DFT results

We ran CHGNet 0.3.0 (machine-learned potential) on diamond cubic Si [Fd-3m] and found that its volume is 20.4 Å³/atom. Experiment gives Si (Fd-3m) a volume of 20.02 Å³/atom (diffraction).